Compound	Space group	System	lab value	Method	Remark	Volume [Å³/atom]
LiOH	P4/nmm, No. 129	-	volume 9.08 Å³/atom (diffraction)	PBE+D3	-	8.7
Lu₃PbS₄	Pm3̄m, No. 221	-	-	r2SCAN meta-GGA	-	21.1
Fe2Co3Ni	Cm	-	-	SevenNet-0 (machine-learned potential)	-	10.9
hexagonal MoP	-	-	volume 14.35 Å³/atom (diffraction)	AM05	-	14.0
2H-InAs	-	-	InAs (F-43m): volume 27.79 Å³/atom (diffraction)	PBE+D3	-	29.1
ScNbMo₂	P2/m, No. 10	-	-	r2SCAN meta-GGA	-	17.3
BaSrF4	Fd-3m	-	-	DFT (PBE)	-	18.6
TiSnS₄	P3̄m1, No. 164	under biaxial strain of +1.6% in the (0001) plane	-	PET-MAD-S 1.6+D3(BJ) (machine-learned potential)	-	21.5
MgGeO₃	R32, No. 155	-	MgGeO3 (C2/c): volume 10.88 Å³/atom (293 K, diffraction)	DFT (PBEsol)	-	9.7
RbO₃Br	R3m, No. 160	-	-	DFT (PBE)	-	19.8
Pt₂Sn₃	P6₃/mmc, No. 194	-	volume 21.08 Å³/atom (diffraction)	DFT (PBEsol)	-	21.4
AuCuMn₂Sb₂	Cm, No. 8	[001] axis strained uniaxially by -0.5%	-	MACE-MPA-0 (machine-learned potential)	-	20.8
Na₅F₃Cl₂	R3̄m, No. 166	pressure: 3 GPa	-	r2SCAN meta-GGA	-	14.7
ZrO₂	P4₂/nmc, No. 137	under biaxial strain of +1.5% in the (110) plane	unstrained ZrO2 (P42/nmc): volume 11.13 Å³/atom (diffraction)	DFT (PBE)	-	11.8
w-BN	P63mc	-	BN (F-43m): volume 5.91 Å³/atom (diffraction)	SCAN	-	5.9
Se	Pm3̄m, No. 221	-	Se (P21/c): volume 29.25 Å³/atom (150 K, diffraction)	vdW-DF-cx	-	22.9
PdFe₂	C2/m, No. 12	-	-	DFT (PBEsol)	not the ground state	12.2
Sn₂CO₆	C222, No. 21	-	-	MACE-MPA-0+D3(BJ) (machine-learned potential)	doubtful: it relaxed to a cell whose proportions differ from the given one's by over 8%	16.5
TaTi2Ni2Si3	Pm	-	-	vdW-DF	-	14.8
GaN	Fmm2, No. 42	pressure: 1.5 GPa	GaN (P63mc) at ambient pressure: volume 11.52 Å³/atom (diffraction)	r2SCAN+rVV10	-	12.4
Pb₂CGe	R3m, No. 160	-	-	PET-MAD-S 1.6 (machine-learned potential)	-	25.3
In₃GaP₃As	R3m, No. 160	under biaxial strain of +2% in the (0001) plane	-	DFT (PBEsol)	-	25.4
HfTiO₄	P2₁/m, No. 11	under biaxial strain of +1.2% in the (010) plane	-	DFT (PBE)	-	12.1
rutile NiF₂	P4₂/mnm, No. 136	under biaxial strain of +1% in the (001) plane	unstrained NiF2 (P42/mnm): volume 11.12 Å³/atom (diffraction)	DFT (PBEsol)	doubtful	10.7